Computed values

| Compound | Space group | Case | measured | Theory | Remark | Result |
|---|---|---|---|---|---|---|
| TiSeTe | P63mc | - | - | LDA | - | volume 23.7 Å3/atom |
| HfPt₈ | I4/mmm | - | - | SevenNet-0 (machine-learned potential) | - | formation enthalpy -0.52 eV per atom |
| ScCo₂Sn | Fm-3m | P = 10 GPa | ScCo2Sn (Fm-3m) at ambient pressure: volume = 14.81 Å³/atom (diffraction) | HSE06 | doubtful | volume 14.9 Å3/atom |
| YRu₂SiP | I4mm | at the lattice parameters of YFe₂SiP | - | r2SCAN+rVV10 | - | DOS near EF (about ±0.2 eV) 0.367 states/eV per atom |
| Fe₂BiSbO₈ | Immm | +0.8% axial strain in the [100] direction | - | HSE06 | - | lowest zone-centre optic mode frequency (negative when imaginary) 79.91 1/cm |
| Ga₂AlIn₂Sb₅ | R3m | - | - | HSE06 | - | calculated smallest valence-to-conduction band gap at the same k-point 0.430 eV; direction-averaged hole mass mh (harmonic mean) 0.087 m_e |
| Ba4SbTe2Cl | I4/mmm | - | - | PET-MAD-S 1.6 (machine-learned potential) | - | compression modulus 28 GPa |
| CaLa₂TiO₆ | C2/m | - | - | r2SCAN | - | conduction-band effective mass 1.56 m_e |
| Ba₂Tl₂O₅ | Ima2 | -1.2% equibiaxial strain in (001) | - | PET-MAD-S 1.6 (machine-learned potential) | - | strain energy Es 2.254 meV/atom; average in-plane normal stress (+ tensile, − compressive) -1.658 GPa |
| Hf4Au4In3Ga | P-43m | - | - | LDA | - | direction-averaged hole mass mh (harmonic mean) 0.550 m_e |
| SnVGe2 | Pmc21 | on the lattice of SnSiGe2 | - | PBEsol | - | ⟨dNN⟩ 2.602 Å; avg. NN distance at the V site (4 neighbors) 2.629 Å |
| KNa2AuS2 | Pnnm | - | - | N12 | - | formation enthalpy -0.78 eV per atom |
| Hf2SeS3 | P-3m1 | - | - | MS0 | doubtful: it includes the strain energy of another functional's geometry | formation enthalpy -1.58 eV per atom |
| CaTaVO₆ | Cm | - | - | HSE06 | - | volume 13.0 Å3/atom |
| K₂AlH₅ | P4/mmm | - | - | LDA | - | volume 14.1 Å3/atom |
| CsRbP₂F₈ | C2 | at the lattice parameters of CsRbAs₂F₈ | - | r2SCAN | without LO-TO splitting | highest Γ-point phonon frequency 796 1/cm |